First-principles data

r²SCAN+rVV10 gives CsAlCl₄ in Pnma a volume of 31.0 Å³ per atom. In the lab, it shows a volume of 32.35 Å³/atom (diffraction).
r²SCAN+rVV10 predicts that Na₃BP₂ in C2/c has a volume of 22.2 Å³ per atom. In the lab, Na3BP2 (P21/c) shows a volume of 23.12 Å³/atom (diffraction).
r²SCAN gives TaRhSn in P6̄2m a volume of 17.2 Å³ per atom.
r²SCAN gives LiBeBO₃ in P1̄ a volume of 8.4 Å³ per atom. Experiment gives LiBeBO3 (P-1) a volume of 8.54 Å³/atom (293 K, diffraction).
r²SCAN gives 4H-SiC a volume of 10.3 Å³ per atom. Measurements on SiC (R3m) find a volume of 10.35 Å³/atom (diffraction).
r²SCAN gives MnRhAs in Pnma a volume of 15.1 Å³ per atom. Experimentally, MnRhAs (P-62m) has a volume of 15.02 Å³/atom (diffraction).
r²SCAN+U predicts that K₈Ni₂Mo₃O₁₆ in P1 has a volume of 19.5 Å³ per atom.
r²SCAN predicts that LiSc₂BCl₂ in P3̄m1 has a volume of 17.3 Å³ per atom.